Computed values

| Crystal | Symmetry | System | Functional | Remark | Result | experimental value |
|---|---|---|---|---|---|---|
| rhombohedral chromium tin nitride (Cr$_3$SnN) | R$\bar{3}$m | (11$\bar{2}$0) plane strained biaxially by -1% | MS2 | - | density of states within about 0.4 eV of the Fermi energy 0.769 states/eV per atom; maximum spin magnetic moment on a single atom 1.763 μB | - |
| orthorhombic Ti$_2$N$_2$O | Cmc2$_1$ | +1% strain applied along the [100] axis | LDA+U | doubtful: the k-points may have missed a band edge, or a crossing of bands | conduction-band effective mass 0.93 m₀ | - |
| WSSe | - | nanosheet, in-plane ε$_{xx}$ = ε$_{yy}$ = +0.75% | HSE06 hybrid DFT | doubtful | valence band maximum below the vacuum level 6.18 eV | - |
| trigonal ordered In$_{0.5}$Ga$_{0.5}$N | P3m1 | - | GW (G0W0@PBE) | - | calculated direct band gap 0.720 eV | In0.5Ga0.5N (alloy, wurtzite, P63mc): band gap = 1.75 eV (film, 295 K, optical absorption) |
| fcc lanthanum | Fm$\bar{3}$m | - | PET-MAD-S 1.6 (machine-learned potential) | - | mean atomic volume 36.2 Å³ per atom | volume = 37.30 Å³/atom (diffraction) |
| NASICON-type CaTi$_4$P$_6$O$_{24}$ | - | +2.25% strain applied along the [0001] axis | TPSS | - | calculated direct band gap 3.084 eV | - |
| orthorhombic Mn-Ni-Ag-Al compound Mn$_2$NiAgAl$_4$ | Pmmm | - | DFT (PBE) | - | mean atomic volume 13.7 Å³ per atom | - |
| tetragonal barium zirconium titanium oxide (Ba$_2$ZrTiO$_6$) | P4/mmm | - | DFT (PBEsol) | - | a 4.100 Å; cell parameter along the c axis 8.130 Å; density 6.195 g/cm³; mean NN distance 2.172 Å; distance from barium to the closest atom in its first coordination shell 2.827 Å; distance from Ba to its farthest first-shell neighbor 2.947 Å | - |
| D022 VPt$_3$ | I4/mmm | - | SCAN | - | net spin moment 0.25 Bohr magnetons per atom | saturation moment per atom = 0.025 μB (4.2 K, high-field magnetization to 150 kOe) |
| monoclinic ordered Cd$_{0.75}$Zn$_{0.25}$S | Cm | -2.4% strain applied along the [100] axis | r2SCAN meta-GGA | - | direction-averaged hole mass m$_h$ (harmonic mean) 0.462 m₀; strain energy per atom 2.715 meV atom⁻¹; applied uniaxial stress (σ > 0 for tension) -1.393 GPa | - |
| RhCo | P3m1 | - | DFT (PBE) | - | net spin moment 0.88 Bohr magnetons per atom | - |
| trigonal indium gallium phosphide (InGa$_2$P$_3$) | P3m1 | - | DFT-LDA | - | heat of formation -0.31 eV/atom | - |